Calculated properties

AM05 run on LiZrPdIn (P-43m) finished: DOS near E_F (about ±0.4 eV) = 0.323 states/eV per atom
r²SCAN run on SrCaBeP2 (Cmc2_1) finished: directionally averaged hole effective mass (harmonic mean) = 0.422 m_e
r²SCAN+rVV10 run on Ta2WVTe8 (P3m1) finished: formation energy = -0.3 eV atom⁻¹
r²SCAN run on L12 YPt3 (remark: without LO-TO splitting) finished: highest Γ-point phonon frequency = 197 1/cm
r²SCAN run on YbMn2Ge2 (I4/mmm), -0.8% equibiaxial strain in (001) (remark: not the ground state; 4f moments left out) finished: magnetic moment = 1.5 μB/atom
r²SCAN run on MoN (Pnma), -0.8% uniaxial strain along [001] finished: length of lattice vector a = 5.646 angstrom, cell length b = 2.859 angstrom, cell length c = 4.982 angstrom, D_calc = 9.082 g cm⁻³, nearest-neighbor distance averaged over all atoms = 2.151 angstrom, min. Mo–1NN distance = 2.151 angstrom; vs experiment: unstrained MoN (phase not stated): density = 9180 kg/m³, or 9.18 g/cm³
HISS run on DyLi2Pb (Fm-3m) (remark: doubtful: the run may have ended in a false, metastable or unconverged electronic or spin state) finished: magnetic moment = 1.1 μB/atom
LDA run on Li5PO5 (C2/m) (remark: doubtful) finished: directionally averaged hole effective mass (harmonic mean) = 1.619 m_e
r²SCAN run on orthorhombic lanthanum cuprate finished: DOS near E_F (about ±0.4 eV) = 0.141 states/eV per atom
PBEsol run on Fr3RbCu4 (Pmmm) finished: Hill-averaged shear modulus G_H = 6.92 GPa, Young's modulus E in the Hill approximation = 17.14 GPa, Poisson's ratio (Voigt–Reuss–Hill average) = 0.239, longitudinal sound speed in the polycrystalline material = 1.859 km/s, polycrystalline shear wave velocity = 1.088 km/s, Debye temperature from elastic constants = 109.0 K
SevenNet-l3i5+D3(BJ) (machine-learned potential) run on C4H9Cl2F3O3PTeSb (P21/c) finished: Hill-averaged shear modulus G_H = 5.60 GPa, Young's modulus E in the Hill approximation = 14.41 GPa, Poisson's ratio (Voigt–Reuss–Hill average) = 0.286
HLE17 run on Li4HF3 (Pm-3m), -0.75% uniaxial strain along [111] (remark: doubtful: the differences between the cells may be largely numerical noise or rounding) finished: electron effective mass = 1.10 m_e
PET-OMat-S (machine-learned potential) run on MnCoNi14 (Amm2), -3.6% uniaxial strain along [010], other dimensions held finished: strain energy per atom = 15.78 meV/atom, uniaxial normal stress (compression negative) = -13.42 GPa
PBEsol run on VNi2Pb (P2_1/m) finished: DOS near E_F (about ±0.2 eV) = 0.984 states/eV per atom
r²SCAN run on R-phase NiTi (P-3), -1% equibiaxial strain in (0001) finished: volume per atom = 13 Å³/atom; vs experiment: unstrained NiTi (P-3): volume = 13.66 Å³/atom (diffraction)
TASK run on BaAlGeH (P3m1), ε_[0001] = +1%, uniaxial finished: directionally averaged hole effective mass (harmonic mean) = 0.954 m_e